[GGA-PBEsol] Ta5Pd in Cmmm: electronic density of states near the Fermi level (within about 0.4 eV) = 0.898 states/eV per atom
[DFT-LDA] VMoMn4 in F-43m, neutral Mo vacancy, 24-atom cell, from the pure elements (remark: doubtful: it includes the strain energy of another functional's geometry): E_form = 4.03 eV
[HSE06+D3(BJ)] Hg2TeBr3 in P21/c, neutral Te-on-Hg antisite (4-fold site), 24-atom cell, from the pure elements (remark: doubtful: it includes the strain energy of another functional's geometry): E_form = 1.43 eV
[mBEEF] trigonal Zr3Pt2AuAl3 in P31m, trigonal, substitutional Fe impurity at the Pt site, 1 of 6 replaced: electronic density of states near the Fermi level (within about 0.4 eV) = 0.452 states/eV per atom
[HSE03] Na2Cu3Ge4O12 in P-1 (remark: not the ground state): maximum local spin moment = 0.734 μB
[PET-OMat-S+D3(BJ) (machine-learned potential)] hexagonal Ga4SeS3 in P-6m2, hexagonal, substitutional Si impurity at the Ga site (site 3 of 4), 1 of 32 replaced: substitutional energy = 1.01 eV
[r2SCANh] Ca3MgO4 in P4/mmm, neutral Mg-on-Ca antisite (site 2 of 2), 32-atom cell: calculated largest Eg near the Fermi energy = 5.328 eV, calculated E_LUMO − E_HOMO = 5.328 eV
[DFT-LDA] antifluorite Rb2O in Fm-3m, cubic, neutral interstitial H atom, 24-atom supercell (remark: doubtful): cell spin magnetic moment = 0.111 μB, maximum local spin moment = 0.002 μB
[r²SCAN] SrAg6Sn2 in P4/mmm, Cu substituting for Ag (14-fold site), 1 in 24: electronic density of states near the Fermi level (within about 0.4 eV) = 0.278 states/eV per atom
[HSE] monoclinic ZrO2, substitutional Mg impurity at the Zr site, 1 of 8 replaced: calculated largest Eg near the Fermi energy = 3.157 eV, calculated E_LUMO − E_HOMO = 1.894 eV, cell spin magnetic moment = 2 μB, maximum local spin moment = 0.816 μB; vs measured: undoped ZrO2 (P21/c): band gap = 5.5 eV
[rVV10] monoclinic ZrSnS2Te2 in Pm, monoclinic: electronic density of states near the Fermi level (within about 0.2 eV) = 0.310 states/eV per atom, arithmetic mean of the Voigt and Reuss shear moduli = 11.08 GPa, VRH Young's modulus = 29.26 GPa, VRH Poisson's ratio = 0.321
[GGA-PBEsol] rhombohedral La2PbSnO6 in R3, rhombohedral, substitutional Cl impurity at the O site (3-fold site), 1 of 24 replaced (remark: doubtful): substitutional energy = 2.78 eV
[r²SCAN] V5Si3 in P63/mcm: a = 7.086 Å, unit cell dimension c = 4.798 Å; vs measured: a = 7.12, c = 4.832 Å (D8_8)
[r²SCAN] tetragonal CaSc2In3 in P4/mmm, tetragonal, (101) slab, 13.6-Å-thick slab: ⟨dNN⟩ = 3.072 Å, slab thickness between the outermost nuclei = 12.18 Å, smallest interatomic separation = 2.926 Å
[HISS] tetragonal Ti2Ir6B in P4/mmm, tetragonal, substitutional Ru impurity at the Ir site (13-fold site), 1 of 24 replaced: electronic density of states near the Fermi level (within about 0.4 eV) = 0.236 states/eV per atom
[HSE] Ca3Pd2In3Ge in P-62m, (10-10) surface, 6.6 Å film: work function = 2.93 eV
[r²SCAN] orthorhombic CoGe in Pnma, orthorhombic, (100) slab, 10.7-Å-thick slab (remark: doubtful: the cells may be in different spin or electronic states, so their differences needn't come from the stated change): electronic density of states near the Fermi level (within about 0.2 eV) = 0.532 states/eV per atom
[MS-B86bl] tetragonal In5Ga3Te8 in I4/mmm, tetragonal: electronic density of states near the Fermi level (within about 0.4 eV) = 0.400 states/eV per atom
[r²SCAN] monoclinic Sn4Ge5Si7 in Cm, monoclinic, neutral interstitial Ge, 32-atom supercell: electronic density of states near the Fermi level (within about 0.4 eV) = 0.218 states/eV per atom
[HSE] Co2AgCu in R-3m: magnetic moment per atom = 0.96 Bohr magnetons per atom
[r²SCAN] A15 Nb3In, substitutional Re impurity at the Nb site, 1 of 24 replaced: electronic density of states near the Fermi level (within about 0.4 eV) = 1.180 states/eV per atom
[r²SCAN] tetragonal Pt4Cu3 in I4/mmm, tetragonal, (100) slab, 4.1-Å-thick slab: electronic density of states near the Fermi level (within about 0.2 eV) = 1.119 states/eV per atom
[GGA-PBEsol] tetragonal TiTa4Mn5 in P4/mmm, tetragonal, (110) slab, 6.4-Å-thick slab: ⟨dNN⟩ = 2.558 Å, slab thickness between the outermost nuclei = 4.367 Å, smallest interatomic separation = 2.505 Å
[r²SCAN] trigonal Ba4InGa3Bi4 in P3m1, trigonal: formation energy = -0.74 eV/atom